crystal  space group  system  expt.  method  remark  result
BaCa2MgSe4  No. 63  substitutional I impurity at the Se site (next to 4 Ca), 1-in-16 replacement  -  HSE06  -  theoretical maximum bandgap in the neighbourhood of the Fermi energy 2.765 eV; theoretical HOMO-LUMO energy gap ΔEHL 0.000 eV
chalcopyrite copper indium telluride  -  substitutional Si impurity at the In site, 1-in-8 replacement  undoped CuInTe2 (chalcopyrite, I-42d): band gap = 0.95 eV (298 K)  HSE06  -  theoretical maximum bandgap in the neighbourhood of the Fermi energy 0.580 eV; theoretical HOMO-LUMO energy gap ΔEHL 0.000 eV
Rb4AuBr3  No. 65  neutral Br self-interstitial, 32 atoms/cell  -  PBEsol  -  theoretical maximum bandgap in the neighbourhood of the Fermi energy 2.022 eV; theoretical HOMO-LUMO energy gap ΔEHL 0.457 eV
potassium germanium trichloride (KGeCl3)  No. 2  -  -  DD-RSH-CAM  -  theoretical maximum bandgap in the neighbourhood of the Fermi energy 6.098 eV; theoretical HOMO-LUMO energy gap ΔEHL 6.098 eV
ordered Cd0.25Zn0.75S0.5Se0.5  No. 160  -  -  PBEsol  -  theoretical maximum bandgap in the neighbourhood of the Fermi energy 1.211 eV; theoretical HOMO-LUMO energy gap ΔEHL 1.211 eV
Ca5MnP4  No. 8  -  -  B1WC  not the ground state  theoretical maximum bandgap in the neighbourhood of the Fermi energy 1.502 eV; theoretical HOMO-LUMO energy gap ΔEHL 1.502 eV; maximum spin magnetic moment on a single atom 4.236 Bohr magnetons
Ruddlesden–Popper Sr3Ti2O7  No. 139  -  band gap = 3.2 eV (layered perovskite)  DSH  -  theoretical maximum bandgap in the neighbourhood of the Fermi energy 4.534 eV; theoretical HOMO-LUMO energy gap ΔEHL 4.534 eV
ordered SnGe1.5Si0.5N4  No. 44  -  -  BEEF-vdW  -  theoretical maximum bandgap in the neighbourhood of the Fermi energy 0.788 eV; theoretical HOMO-LUMO energy gap ΔEHL 0.788 eV
LiRuBi2O6  No. 14  neutral O vacancy defect (4-fold site), 40 atoms/cell  -  HSE06  not the ground state  theoretical maximum bandgap in the neighbourhood of the Fermi energy 0.728 eV; theoretical HOMO-LUMO energy gap ΔEHL 0.728 eV; total spin moment ms of the cell 10 Bohr magnetons; maximum spin magnetic moment on a single atom 2.029 Bohr magnetons
α-strontium cyanamide  -  substitutional Se impurity at the N site (site 1 of 2), 1-in-16 replacement  -  r2SCAN+D3(BJ)-ATM  -  theoretical maximum bandgap in the neighbourhood of the Fermi energy 1.403 eV; theoretical HOMO-LUMO energy gap ΔEHL 1.403 eV
sodium hexafluoroferrate(III) (Na3FeF6)  No. 14  substitutional Mn impurity at the Fe site, 1-in-4 replacement  -  HSE12s  doubtful  theoretical maximum bandgap in the neighbourhood of the Fermi energy 4.873 eV
α-NaVO3  C2/c  -  band gap = 3.1 eV (powder, 295 K, diffuse reflectance)  HSE06  -  theoretical maximum bandgap in the neighbourhood of the Fermi energy 4.870 eV; theoretical HOMO-LUMO energy gap ΔEHL 4.870 eV
zircon-type scandium vanadate  -  substitutional P impurity at the vanadium site, 1-in-6 replacement  undoped ScVO4 (I41/amd): optical gap = 3.49 eV (77 K, lowest band of the luminescence excitation spectrum)  GW (G₀W₀@PBE)  -  theoretical maximum bandgap in the neighbourhood of the Fermi energy 4.916 eV; theoretical HOMO-LUMO energy gap ΔEHL 4.916 eV
CsFeMo2O8  No. 147  neutral Cu in an interstitial position, 36 atoms/cell  -  PBEsol  not the ground state; doubtful  theoretical maximum bandgap in the neighbourhood of the Fermi energy 0.857 eV
Pt3Pd3S11Cl  Cm  close pair  -  mBEEF  -  theoretical maximum bandgap in the neighbourhood of the Fermi energy 0.699 eV; theoretical HOMO-LUMO energy gap ΔEHL 0.096 eV
Rb2CaCdF6  No. 225  neutral He in an interstitial position, 40 atoms/cell  -  PBEsol  -  theoretical maximum bandgap in the neighbourhood of the Fermi energy 5.034 eV; theoretical HOMO-LUMO energy gap ΔEHL 5.034 eV